DFT results

compound; space group; method; remark; result; experimental value
monoclinic vanadium trioxide; -; r²SCAN+U; -; average volume per atom 10.2 Å3/atom; volume 10.01 Å³/atom (diffraction)
Sn3Ge2Br8; P3m1, trigonal; r²SCAN+rVV10; -; ΔE_f -0.66 eV/atom; -
Co6RhPt; P-6m2, hexagonal; r2SCAN; -; net magnetization 1.56 μB per atom; -
Cs3AgS2; R-3c; r²SCAN+rVV10; without LO-TO splitting; highest optical phonon frequency at Γ 341 1/cm; -
RbK3O2; P-4m2, tetragonal; r2SCAN; -; "ρ_calc 2.88 g/cm^3; decomposition energy (negative if stable) 9 meV/atom; cohesive energy (E_coh) 2.63 eV/atom"; -
KLiSi2; C2/c, monoclinic; r2SCAN; -; net magnetization 0.00 μB per atom; -
InSbTe2; R-3m, rhombohedral; r²SCAN+rVV10; -; average volume per atom 31.3 Å3/atom; -
NaBa2Fe3O9; P63/mmc, hexagonal; r²SCAN+U; -; ΔE_f -1.89 eV/atom; -